NaAgF2 (space group P21/m), +2% uniaxial strain along [100] by r²SCAN => energy difference ΔE with respect to the unstrained lattice 1.021 meV per atom, uniaxial stress (tension positive) 1.204 GPa
Ruddlesden-Popper barium orthoplumbate by rev-vdW-DF2 => mean atomic volume 18.2 Å³ per atom [experiment: volume = 17.44 Å³/atom (diffraction)]
PbMg$_{3}$Se$_{2}$Te$_{2}$ (space group Amm2, #38) by r²SCAN => lowest zone-center optical phonon frequency (negative if imaginary) 28.49 cm^-1, mean electronic dielectric constant ε$_{∞}$ 6.160, n$_{∞}$ (orientational average) 2.482
SrAg2Se2 (space group P-3m1) by rSCAN => heat of formation -1.01 eV/atom
Ta2TiN3 (space group P63/mmc) by GGA-PBEsol => C33 761.4 GPa, C44 243.0 GPa, Poisson's ratio ν$_{H}$ in the Hill approximation 0.216, polycrystalline longitudinal elastic wave velocity v$_{l}$ 7.204 km/s, isotropic aggregate V$_{S}$ 4.337 km/s, Θ$_{D}$ (elastic) 656.6 K
Hf$_{2}$VIrO$_{8}$ (space group Cmm2, #35) by HSE => calculated E$_{g}$ (direct) 1.187 eV
AlBN$_{2}$ (space group Pmn2$_{1}$, #31), -1.5% biaxial strain in the (001) plane by r²SCAN => energy difference ΔE with respect to the unstrained lattice 7.514 meV per atom, average of the two in-plane principal stresses (tension taken as positive) -9.862 GPa
CdSnTeO$_{6}$ (space group P312, #149) by MS0 => calculated band gap E$_{g}$ 1.90 eV
TiSnTaSe6 (space group P3m1), +2% biaxial strain in the (10-10) plane, other dimensions held by HSE06+D3(BJ) => average DOS within approximately ±0.2 eV of the Fermi level 0.253 states/eV per atom, energy difference ΔE with respect to the unstrained lattice 5.880 meV per atom, average of the two in-plane principal stresses (tension taken as positive) 2.045 GPa
Cd$_{2}$Hg$_{4}$STe$_{5}$ (space group P3m1, #156), +1% uniaxial strain along [1-100] by r²SCAN+SOC => mean atomic volume 33.6 Å³ per atom
Ca$_{2}$ZnPtN (space group P4/mmm, #123) by GGA-PBEsol => average DOS within approximately ±0.2 eV of the Fermi level 0.431 states/eV per atom, isotropic shear modulus μ (Hill approximation) 42.93 GPa, E$_{VRH}$ 109.6 GPa, C11 144.0 GPa, C12 32.62 GPa, C13 53.93 GPa
In4Ga3Sb7 (space group R3m) by GGA-PBEsol => mean atomic volume 32.0 Å³ per atom